Calculated properties

crystal & symmetry & system & functional & result & measured \\
\hline
chalcopyrite CuBSe₂ & #122 & - & DFT-r2SCAN & formation enthalpy -0.19 eV/atom & - \\
rhombohedral Pt1 Te1 & #166 & - & DFT-r2SCAN & Drude plasma frequency calculated with r2SCAN 5.87 eV; electrical resistivity of a square nanowire 8 nm wide at 300 K (r2SCAN) 23.2 μΩ·cm; r2SCAN electron-phonon resistivity at 77 K in the Ziman approximation 2.66 μΩ·cm; temperature coefficient of resistivity (TCR) due to electron-phonon scattering at 300 K, calculated with r2SCAN 0.35 % per K; electron transport lifetime τtr at 300 K (Drude model, r2SCAN) 10.7 fs; electrical resistivity anisotropy ratio (max/min) 2.21 & - \\
AgFeSe2 & Pna21 & - & r²SCAN+rVV10 & formation enthalpy -0.28 eV/atom & - \\
rhombohedral Cu1 Rb3 Se2 & #167 & - & r²SCAN+rVV10 & principal component of the electric field gradient at the copper nucleus -9.54 10²¹ V/m²; Cu quadrupolar asymmetry parameter ηQ 0.00; ⁶³Cu NQR frequency 25.37 MHz; ⁶³Cu quadrupole coupling constant 50.74 MHz & - \\
1212-phase TlBa₂CaCu₂O₇ & - & - & r²SCAN+rVV10 & V/N 13.9 Å³ per atom & - \\
rhombohedral Cl1 F2 Rb1 & #166 & - & r²SCAN+rVV10 & highest Γ-point phonon frequency without LO–TO splitting 460 1/cm; position of the strongest Raman peak between 120 and 400 cm⁻¹ 154 1/cm; scattering efficiency S of the strongest band at Raman shifts from 120 to 400 cm⁻¹ 143.0 10⁻⁹ per cm and steradian; Raman efficiency summed over all non-longitudinal modes between 120 and 400 cm⁻¹ 143.0 10⁻⁹ per cm and steradian; Raman area ratio A_peak/A_total (strongest peak within 120–400 cm⁻¹ over full spectrum) 50 % & - \\
cubic rubidium calcium tribromide & #221 & - & DFT-HSE06 & computed E_gap 5.32 eV & - \\
hexagonal Ag1 B1 O4 Ti1 & #173 & - & DFT-r2SCAN & formation enthalpy -2.24 eV/atom & - \\
zircon (ZrSiO₄) & - & - & r²SCAN+rVV10 & computed E_gap 5.27 eV & band gap 6.5 eV (body-centred tetragonal, approximate experimental value) \\
orthorhombic lanthanum(III) iodide & #63 & - & r²SCAN+D4 & computed Eg (direct) 2.46 eV & - \\
HfAs2Se2 & R-3m & - & r²SCAN+D4 & computed E_gap 0.00 eV & - \\
cubic CsHgCl3 & Pm-3m & - & DFT-r2SCAN & formation enthalpy -1.43 eV/atom & - \\
tetragonal ordered HgI₀.₅Br₀.₅ & #107 & - & rev-vdW-DF2 & formation enthalpy -0.31 eV/atom & - \\
BaAgP & P63/mmc & - & r²SCAN+rVV10, averaged at 300 K & average effective mass of holes 0.218 m₀ & - \\
cubic ordered Ba₀.₇₅Ca₀.₂₅F₂ & #221 & - & DFT-HSE06 & computed E_gap 7.90 eV & - \\
hexagonal H1 Hf2 Ir3 Zr3 & #193 & - & a learned potential, quasi-harmonic to first order, on a structure that the potential relaxed and DFT didn't & thermal expansion coefficient along the c axis at 300 K from a machine-learned potential 16.7 ppm/°C & - \\
Cs2MgSnBr6 & Fm-3m & - & DFT-r2SCAN & highest Γ-point phonon frequency without LO–TO splitting 209 1/cm; wavenumber of the most intense Raman band 77 1/cm; absolute Raman efficiency of the dominant line at wavenumbers greater than 50 cm⁻¹ 1104.4 10⁻⁹ per cm and steradian; total Raman efficiency S_tot for shifts above 50 cm⁻¹ without LO lines 1279.7 10⁻⁹ per cm and steradian; integrated intensity of the strongest Raman mode normalized to the total spectral area 86 % & - \\
trigonal Mg2 Pt2 Sn1 & #156 & - & r²SCAN, from the optical spectrum & intraband plasma energy ħω_p 6.08 eV & - \\
orthorhombic Be1 Ge2 O6 Zn1 & #21 & - & DFT-r2SCAN & computed Eg (direct) 3.99 eV & - \\
trigonal Au4 K3 Zn5 & #164 & wavelength: 633, thickness: 10 & r²SCAN+rVV10 & colour coordinate b* 3; C* value in CIELAB colour space 4; solar absorptance of a flat surface 35 %; visible light transmittance of a film 10 nm thick 62 %; bandwidth of hyperbolic dispersion 1.22 eV; reflectance contrast between polarisations at 633 nm 67 points & - \\
cubic caesium tin bromide & #221 & - & r²SCAN, of the electrons alone & Δn 0.000; index of refraction 2.612 & - \\
cubic CsGeI3 & Pm-3m & - & r²SCAN+rVV10 & magnetic moment per atom 0.00 μB/atom & - \\
D019 Fe₃Ge & - & - & DFT-r2SCAN & current spin polarization 68 %; smallest principal plasma frequency 4.46 eV; ħω_p (largest principal component) 5.51 eV; resistivity–MFP product 11.3 10⁻¹⁶ Ω m²; ρ0λ along the optimal transport axis 8.9 10⁻¹⁶ Ω m²; worst-axis ρλ product 13.2 10⁻¹⁶ Ω m² & - \\
orthorhombic Ni1 Pb1 Y1 & #62 & - & DFT-r2SCAN & V/N 21.1 Å³ per atom & - \\
LiMgGa3As4 & P-43m & - & HSE06+D3 & magnetic moment per atom 0.00 μB/atom & - \\
rhombohedral nitrate of potash & #160 & - & DFT-r2SCAN & ion-clamped dielectric constant 2.17; min. optical phonon freq. (Γ point) 122 1/cm; ω_max(Γ) with LO–TO splitting 1465 1/cm; average frequency of the IR-active modes 150 1/cm & - \\
rhombohedral Cs1 F4 Tl3 & #160 & - & DFT-r2SCAN & mass per unit volume 6.95 g/cc; energy above the lowest-energy combination of other phases 20 meV atom⁻¹; atomization energy per atom 3.41 eV/atom & - \\
scheelite-type yttrium orthoarsenate & - & - & DFT-HSE06 & V/N 11.6 Å³ per atom & YAsO4 (I41/amd): volume 12.40 Å³/atom (diffraction) \\
orthorhombic I2 Na1 O4 Sb3 & #38 & - & DFT-r2SCAN & magnetic moment per atom 0.00 μB/atom & - \\
Ca2HfTaN4 & R-3m & - & anisotropic Eliashberg theory in PBEsol & Tc obtained by solving the anisotropic Eliashberg equations 9.5 K & - \\
orthorhombic Ba1 Bi1 Lu1 S4 & #62 & - & DFT-PBEsol & magnetic moment per atom 0.00 μB/atom & - \\
T2-Ta₅SiB₂ & - & - & DFT-r2SCAN & solar absorptance of a flat surface 46 %; −ε′/ε″ (633 nm) 0.00; reflectance R at λ = 633 nm 52 %; visible light transmittance of a film 10 nm thick 24 %; reflectance contrast between polarisations at 633 nm 2 points; second-highest principal plasma energy divided by the highest 1 & - \\